Q: What does PBE give for CaNiN in P42/mmc, tetragonal?
A: The energy of formation is -0.67 eV/atom.

Task: estimate the r2SCAN result for FeRuOsGa in F-43m, cubic.
Answer: volume 13.3 Å³/atom

Q: What does r2SCAN linear response, mean field give for Sr2CrRuO6 in Cmc21, orthorhombic (transition: Curie)?
A: The mean-field Curie temperature by linear response is 1055 K.

Task: estimate the r2SCAN result for Li3TlHg2Te4 in P-3m1, trigonal.
Answer: density 6.59 g/cm³, energy above competing phases 21 meV/atom and cohesive energy 2.33 eV/atom

Q: What does r2SCAN give for MgFeInS4 in P21/m, monoclinic?
A: The net moment is 0.00 μB/atom.

Q: What does vdW-DF3-opt2 give for CuSiO3 in Pmma, orthorhombic?
A: The density is 3.99 g/cm³ and the energy above competing phases is 83 meV/atom.

Q: What does HSE06 give for Ra3In2O5Cl2 in I4/mmm, tetragonal?
A: The computed least direct gap is 3.26 eV.

Q: What does r2SCAN+rVV10 give for CuSe2Cl in I212121, orthorhombic?
A: The volume is 24.4 Å³/atom.

Task: estimate the r2SCAN result for AcCo2As2 in I4/mmm, tetragonal.
Answer: net moment 0.40 μB/atom

Q: What does r2SCAN+U give for AuVF6 in P-1, triclinic?
A: The density is 5.34 g/cm³ and the energy above competing phases is 43 meV/atom.

Task: estimate the r2SCAN+rVV10 result for LiAuF4 in I4/mcm, tetragonal.
Answer: density 5.36 g/cm³, energy above competing phases 89 meV/atom and cohesive energy 3.34 eV/atom

Task: estimate the r2SCAN+rVV10 result for Sn2SbSe2I3 in Cmc21, orthorhombic.
Answer: density 5.63 g/cm³, energy above competing phases 15 meV/atom and cohesive energy 2.87 eV/atom

Task: estimate the PBE result for GdPtSb in P-62m, hexagonal.
Answer: net moment 2.35 μB/atom

Task: estimate the r2SCAN+U result for Tl3FeCl5 in I4/mcm, tetragonal.
Answer: density 5.45 g/cm³ and energy above competing phases 11 meV/atom

Task: estimate the r2SCAN result for Th(SO4)F2 in P4/n.
Answer: density 5.11 g/cm³, energy above competing phases 19 meV/atom and cohesive energy 5.64 eV/atom

Task: estimate the optB86b-vdW result for SnSbAsTe in P21/m.
Answer: density 6.51 g/cm³ and states at Fermi level 0.09 per eV per atom

Task: estimate the r2SCAN result for GdIr4Sn in F-43m, cubic.
Answer: net moment 1.05 μB/atom

Q: What does HSE06 with spin-orbit coupling give for SrMg2Bi2 in P-3m1, trigonal?
A: The excess of the least direct gap over the band gap by HSE06 with spin-orbit coupling is 0.00 eV and the narrowing of HSE06's band gap by spin-orbit coupling is 0.65 eV.

Task: estimate the PBE result for PrFe2B6 in Cmmm, orthorhombic.
Answer: bulk modulus 207 GPa

Q: What does r2SCAN give for Rb5Te2Br in R3m, rhombohedral?
A: The energy of formation is -1.37 eV/atom.

Q: What does r2SCAN give for LiLuW2O8 in Cmm2, orthorhombic (NSP calculation)?
A: The energy of formation is -2.66 eV/atom.

Task: estimate the HSE06 result for Ra2BiTaO6 in R-3, rhombohedral.
Answer: computed band gap 3.79 eV

Task: estimate the r2SCAN result for Lu2B4O8(C2O4) in P-1.
Answer: energy of formation -2.52 eV/atom

Task: estimate the r2SCAN result for Rb2NaAu7 in P3m1.
Answer: volume 25.9 Å³/atom

Experimentally, Sb2Te3 (R-3m) has a volume of 31.97 Å³/atom (302 K, diffraction).
Task: estimate the rev-vdW-DF2 result for Sb2Te3 in Cmcm, orthorhombic.
Answer: volume 30.2 Å³/atom

Q: What does r2SCAN give for Sc3Cu2Hg4 in P-6, hexagonal?
A: The density is 10.32 g/cm³, the cohesive energy is 2.75 eV/atom and the states at Fermi level is 0.54 per eV per atom.

Task: estimate the r2SCAN+U result for NiCo2TiO5 in P1, triclinic.
Answer: largest atomic moment 2.54 μB, magnetisation 0.75 T and lead of parallel spins over the best other order -27 meV per magnetic atom

Task: estimate the r2SCAN result for LaZrSi in P4/nmm.
Answer: volume 25.3 Å³/atom

Task: estimate the r2SCAN+rVV10 result for delafossite AuAlO2 in R-3m, rhombohedral.
Answer: net moment 0.00 μB/atom

Task: estimate the r2SCAN result for Mg3Fe9Cr4O24 in P1.
Answer: energy of formation -1.99 eV/atom

Task: estimate the r2SCAN+U result for CoMnTeO6 in P42nm.
Answer: energy of formation -1.46 eV/atom

Task: estimate the r2SCAN result for SmZrSb in I4/mmm, tetragonal (remark: 4f moments left out; the magnetic order is undecided).
Answer: largest atomic moment 0.13 μB, magnetisation 0.08 T, size of the spin polarisation at Fermi level 22 % and lead of parallel spins over the best other order 1 meV per magnetic atom